Simulation summary

With r²SCAN+rVV10, we obtain for TaNbVWTe8 (Cm) (+4.5% biaxial strain in the (100) plane, other dimensions held) a mean distance to the closest neighbouring atom of 2.785 angstrom, a shortest center-to-vertex distance in the V coordination polyhedron of 2.784 angstrom and a longest center-to-vertex distance in the V coordination polyhedron of 2.791 angstrom. Calculations on rhombohedral RuCu3Al3 (R3m) with vdW-DF2 yield a D(E) averaged from about 0.2 eV below to about 0.2 eV above E_F of 0.577 states/eV per atom. Calculations on brannerite-type ZnV2O6 (C2/m) (-1.5% biaxial strain in the (010) plane) with DFT (r2SCAN) yield a theoretical VBM–CBM gap of 2.37 eV. Measurements on unstrained ZnV2O6 (C2/m) find a band gap of 2.09 eV (powder, diffuse reflectance). Calculations on monoclinic MgCd2Sc6Al3 (C2/m) with DFT (r2SCAN) yield a mass density of 4.011 g/cc, a mean distance to the closest neighbouring atom of 2.967 angstrom, a cell length a of 9.765 angstrom, a lattice parameter b of 6.943 angstrom, a c lattice constant of 7.736 angstrom and a β angle of the conventional unit cell of 108.8 °. With DFT (r2SCAN), we obtain for trigonal Pb2Mg3SnS6 (P3m1) an E_form of -1.08 eV atom⁻¹. With HSE06@PBE, we obtain for tetragonal MgZn2O3 (I-4m2) ((110)-plane biaxial strain: +2%) a theoretical direct gap E_g,dir of 3.130 eV. Experiment gives MgZn2O3 (alloy, P63mc) a band gap of 3.99 eV (film, optical transmission). With DFT-LDA, we obtain for Fe6O (P-31m) a magnetic moment of 2.31 μB/atom. Calculations on cubic iron trihydride (FeH3) (Pm-3m) with DFT (PBEsol) yield a c12 of 104.8 GPa, a c44 of 125.4 GPa, a Poisson's ratio (Voigt–Reuss–Hill average) of 0.236, an isotropic aggregate V_P of 8.703 km/s, a polycrystalline transverse sound velocity of 5.117 km/s and a Debye temperature from elastic constants of 1035 K. Calculations on CO2 (Pnma) (at 2 GPa) with DFT (r2SCAN) yield a direction-averaged hole mass m_h (harmonic mean) of 3.492 m0. With r²SCAN+D3(BJ), we obtain for orthorhombic TaW3S4Se4 (Imm2) ((010)-plane biaxial strain: -1.6%) a cell length a of 3.221 angstrom, a lattice parameter b of 25.56 angstrom, a c lattice constant of 5.573 angstrom, a mass density of 8.518 g/cc, a mean distance to the closest neighbouring atom of 2.446 angstrom and a shortest center-to-vertex distance in the S coordination polyhedron of 2.397 angstrom. With r²SCAN+rVV10, we obtain for trigonal NbW2MoS8 (P3m1) a cell volume per atom of 18.4 A^3/atom. Calculations on Nb5Te4 (I4/m) (+3% uniaxial strain along [001], other dimensions held) with MS-B86bl (remark: doubtful: the average over energy may be far from the value at the Fermi level itself, and can even change the other way) yield a D(E) averaged from about 0.2 eV below to about 0.2 eV above E_F of 0.621 states/eV per atom. With DFT (PBEsol), we obtain for A15 Mo3Ge a B_0 of 258 GPa. With DFT-LDA, we obtain for Hf2TiRu (P4/mmm) a D(E) averaged from about 0.2 eV below to about 0.2 eV above E_F of 1.317 states/eV per atom and a Fermi velocity averaged over the Fermi surface of 2.880 10⁵ m/s. Calculations on trigonal KAgPtF6 (P312) with DFT (r2SCAN) yield a photon energy at which the absorption coefficient reaches 10 μm⁻¹ of 2.427 eV, a R(589 nm) of 8.031 %, a n(589 nm) of 1.791, a 589 nm extinction coefficient of 0.001, a n(193 nm) of 1.458 and a 193 nm extinction coefficient of 0.701. Calculations on Pd4Co5 (I4/mmm) (no spin) with r²SCAN+SOC (remark: doubtful: it includes the strain energy of another functional's geometry) yield a relative energy (reference: run with ferromagnetic initial moments) of 764.5 meV per Co atom. Calculations on trigonal Mo3Co2NiSi3 (P3m1) (under uniaxial strain of -1% in the [1-100] direction) with HISS yield a cell volume per atom of 13.7 A^3/atom. With DFT-LDA, we obtain for triclinic C13H12N2O2 (P-1) ((001) biaxial strain, ε_∥ = +2.4%, ε_⊥ = 0) a direction-averaged hole mass m_h (harmonic mean) of 5.804 m0. Calculations on rhombohedral Sc6TeO12 (R-3) with evGW@r²SCAN yield a photon energy at which the absorption coefficient reaches 10 μm⁻¹ of 7.590 eV, a R(589 nm) of 9.873 %, a n(589 nm) of 1.916, a 589 nm extinction coefficient of 0.000, a n(193 nm) of 2.265 and a 193 nm extinction coefficient of 0.000. With DFT (r2SCAN), we obtain for orthorhombic Ga4As3Bi (Amm2) (Imm2-ordered) an E_form of -0.29 eV atom⁻¹. Calculations on trigonal HfMoSiC3 (P3m1) with DFT (PBEsol) yield a cell volume per atom of 12.8 A^3/atom. With DFT-LDA, we obtain for tetragonal InAu2Sb (P4/mmm) a cell volume per atom of 22.0 A^3/atom. With DFT-LDA, we obtain for monoclinic Mg2PbZnS4 (Pm) (remark: doubtful) a direction-averaged hole mass m_h (harmonic mean) of 0.552 m0. Calculations on rhombohedral BaNiCu2 (R3m) with TASK yield a theoretical VBM–CBM gap of 0.00 eV.